{"formula": "FeSi-type MnSi", "case": "-1% equibiaxial strain in (001)", "xc": "revTPSS", "electronic DOS in a window of about ±0.2 eV centered on the Fermi energy [states/eV per atom]": 0.515, "spin polarisation in the vicinity of the Fermi level [%]": -71.86, "largest local magnetic moment (spin contribution) [Bohr magnetons]": 1.055, "measured": "unstrained MnSi (cubic B20, P213): ordered moment = 0.4 μB (for Mn, 0 K)"}
{"formula": "HfTaW4", "sg": "F-43m", "xc": "GGA-PBEsol", "electronic DOS in a window of about ±0.2 eV centered on the Fermi energy [states/eV per atom]": 0.463}
{"formula": "intermetallic Mn₃Co₄", "sg": "R3̄m", "case": "-3% equibiaxial strain in (0001)", "xc": "DFT-LDA", "electronic DOS in a window of about ±0.2 eV centered on the Fermi energy [states/eV per atom]": 1.417, "E_strain [meV per atom]": 44.87, "average in-plane stress (tensile positive) [GPa]": -26.41}
{"formula": "MnP-type NiSi", "sg": "Pnma", "case": "under 5 GPa pressure", "xc": "GGA-PBE", "electronic DOS in a window of about ±0.2 eV centered on the Fermi energy [states/eV per atom]": 0.271}
{"formula": "intermetallic InPd₆Au", "sg": "P4/mmm", "xc": "rVV10", "electronic DOS in a window of about ±0.2 eV centered on the Fermi energy [states/eV per atom]": 0.908}
{"formula": "BaHfInSi₂ (barium hafnium indium silicide)", "sg": "Cmmm", "case": "under 1 GPa pressure", "xc": "r²SCAN", "electronic DOS in a window of about ±0.2 eV centered on the Fermi energy [states/eV per atom]": 0.349}
{"formula": "Bi2 Mg4 P2 Pb1", "sg": "P4/mmm", "xc": "r²SCAN+D3(BJ)", "electronic DOS in a window of about ±0.2 eV centered on the Fermi energy [states/eV per atom]": 0.560}
{"formula": "intermetallic NbCoAl₂", "sg": "P4/mmm", "case": "[110]–[001] shear strain: +0.75%", "xc": "GGA-PBEsol", "electronic DOS in a window of about ±0.2 eV centered on the Fermi energy [states/eV per atom]": 0.779, "mean Fermi velocity ⟨vF⟩ [10⁵ m/s]": 3.464, "spin polarisation in the vicinity of the Fermi level [%]": -18.59, "largest local magnetic moment (spin contribution) [Bohr magnetons]": 0.417, "E_strain [meV per atom]": 0.307, "τ_shear [GPa]": 0.936}
{"formula": "fcc Au", "xc": "GGA-PBE", "electronic DOS in a window of about ±0.2 eV centered on the Fermi energy [states/eV per atom]": 0.285, "mean Fermi velocity ⟨vF⟩ [10⁵ m/s]": 13.38}
{"formula": "Cl1 H1 Pb1", "sg": "P6₃/mmc", "xc": "GGA-PBE", "remark": "doubtful", "electronic DOS in a window of about ±0.2 eV centered on the Fermi energy [states/eV per atom]": 0.085}
{"formula": "C1 Mo2 N2 Ta1", "sg": "Amm2", "xc": "WC", "electronic DOS in a window of about ±0.2 eV centered on the Fermi energy [states/eV per atom]": 0.370}
{"formula": "intermetallic CaHfCd₆", "sg": "P4/mmm", "case": "ε = +1.6% along [100], all other strain components zero", "xc": "RPBE", "electronic DOS in a window of about ±0.2 eV centered on the Fermi energy [states/eV per atom]": 0.594}
{"formula": "C1 N4 Ta2 Ti3", "sg": "Cm", "xc": "PBE+rVV10L", "electronic DOS in a window of about ±0.2 eV centered on the Fermi energy [states/eV per atom]": 0.585}
{"formula": "intermetallic LiAu₂", "sg": "P3̄m1", "case": "+3.6% equibiaxial strain in (0001)", "xc": "DFT-LDA", "electronic DOS in a window of about ±0.2 eV centered on the Fermi energy [states/eV per atom]": 0.255, "mean Fermi velocity ⟨vF⟩ [10⁵ m/s]": 11.51}
{"formula": "intermetallic AgAu₅Sn₂", "sg": "Pm", "xc": "DFT-LDA", "electronic DOS in a window of about ±0.2 eV centered on the Fermi energy [states/eV per atom]": 0.262}
{"formula": "B2 NiAl", "sg": "Pm-3m", "case": "at 4.5 GPa", "xc": "r²SCAN+rVV10", "electronic DOS in a window of about ±0.2 eV centered on the Fermi energy [states/eV per atom]": 0.392, "mean Fermi velocity ⟨vF⟩ [10⁵ m/s]": 7.270}